Calculated properties

r2SCAN+rVV10 gives AlSc2In3N6 (P3m1) a volume of 11.4 Å³/atom.

DFT-r2SCAN predicts that SrMgAu2Sn2 (P-3m1) has a volume of 24.1 Å³/atom.

DFT-r2SCAN predicts that PbTe (P63/mmc) (+1.6% uniaxial strain along [11-20]) has a volume of 35.6 Å³/atom. Measurements on unstrained PbTe (Fm-3m) find a volume of 33.90 Å³/atom (diffraction).

DFT-HSE06 gives BaBi₂O₆ (P-31m) a volume of 17.3 Å³/atom.

DFT-PBEsol predicts that Cr₂IrRh (P4/mmm) has a volume of 12.6 Å³/atom.

DFT-HSE06 gives Ti₆MoSn (Pm-3) a volume of 17.2 Å³/atom.

DFT-HSE06 predicts that SrGeF₆ (Fm-3m) ((111) biaxial strain, ε = -2.4%) has a volume of 18.4 Å³/atom.

r2SCAN+rVV10 predicts that D03 Fe₃Ga (Fm-3m) has a volume of 12.0 Å³/atom. In the lab, Fe3Ga (Pm-3m) shows a volume of 12.67 Å³/atom (diffraction).

DFT (LDA) gives Al2S3 (Imm2) a volume of 20.5 Å³/atom.

r2SCAN+D3(BJ) predicts that ZrNb₃S₈ (P-3m1) has a volume of 20.0 Å³/atom.

SG4 gives Nb₂Ni (C2/m) a volume of 15.1 Å³/atom.

DFT-r2SCAN predicts that TiIrCo2 (P4/mmm) has a volume of 12.2 Å³/atom.

r2SCAN+rVV10+SOC gives SrZnSn (P6₃/mmc) a volume of 27.7 Å³/atom.

optB88-vdW gives SrPdAs (P6₃/mmc) a volume of 24.0 Å³/atom.

SevenNet-0 (machine-learned potential) predicts that PtPd₂ (P-3m1) ((0001) biaxial strain, ε = +3%) has a volume of 16.1 Å³/atom.

DFT-r2SCAN predicts that AlB₃Sb₂As₂ (Cm) has a volume of 18.2 Å³/atom.